First-principles data

We ran DFT-r2SCAN on rhombohedral BBe$_2$F$_2$KO$_3$ [R32] (at 20 GPa) and found that its reciprocal of the direction-averaged inverse hole effective mass is 2.136 m_e.
We ran PET-OMAD-S (machine-learned potential) on CdZn5Se6 [P3m1] and found that its volume per atom is 23.3 Å^3/atom.
We ran DFT-PBEsol on orthorhombic tantalum vanadium oxide TaV$_3$O$_8$ [Cmmm] (-1.6% biaxial strain in the (100) plane) and found that its largest single-site spin moment (m$_{max}$) is 1.362 μB, its strain energy E$_s$ is 10.84 meV/atom and its avg. in-plane stress (+ = tension) is -10.68 GPa.
When cubic MgAl intermetallic [Fd$\bar{3}$m] is calculated with rSCAN (remark: doubtful), the DOS within ~0.2 eV of E$_F$ is 0.412 states/eV per atom.
We ran PET-MAD-S 1.6+D3(BJ) (machine-learned potential) on rhombohedral InSbSeTe$_2$ [R3m] and found that its volume per atom is 29.7 Å^3/atom.
In experiments on unstrained LaCrGe3 (hexagonal, P63/mmc), the saturation moment per atom is 0.25 μB. When hexagonal lanthanum chromium germanide LaCrGe$_3$ [P6$_3$/mmc] (-3% biaxial strain in the (0001) plane, other dimensions held) is calculated with r2SCAN+rVV10, the magnetic moment per atom is 0.36 Bohr magnetons per atom.
We ran PET-MAD-S 1.6+D3(BJ) (machine-learned potential) on hexagonal Ga$_2$SSe [P6$_3$mc] and found that its Voigt–Reuss–Hill shear modulus is 21.64 GPa, its Hill-averaged Young's modulus is 54.20 GPa, its C$_{11}$ is 110.0 GPa, its C$_{12}$ is 31.00 GPa, its C$_{13}$ is 10.49 GPa and its C$_{33}$ is 44.16 GPa.
We ran DFT-r2SCAN on tetragonal CdF$_6$Si [P4/mmm] and found that its DOS within ~0.2 eV of E$_F$ is 0.063 states/eV per atom.